Simulation summary

With DFT-PBE, we obtain for Sr2TiRuO6 in P4/mmm (-1.5% uniaxial strain along [100]) a volume of 12.2 Å³/atom. With DFT-PBE, we obtain for bcc antimony a volume of 27.1 Å³/atom. In the lab, Sb (R-3m) shows a volume of 29.99 Å³/atom (78 K, diffraction). Calculations on sulvanite-type copper tantalum selenide in P-43m (uniaxial [111] strain of +1.6%) with optB88-vdW yield a volume of 23.5 Å³/atom. With SevenNet-l3i5 (machine-learned potential), we obtain for ordered Sr0.5Ca0.5RuO3 in Imm2 (uniaxial [100] strain of -1%) a volume of 12.2 Å³/atom. Calculations on D023 TiAl3 in I4/mmm with DFT-r2SCAN yield a volume of 15.5 Å³/atom. With DFT-PBE, we obtain for Li4 O6 Sb1 V1 in C2 a volume of 9.6 Å³/atom. With PBE+D3(BJ), we obtain for ordered WSe1.25Te0.75 in Cm a volume of 21.6 Å³/atom. Calculations on Mg1 Te6 Zn5 in Pmm2 with DFT-PBE (remark: doubtful: the cell isn't fully relaxed) yield a volume of 30.6 Å³/atom.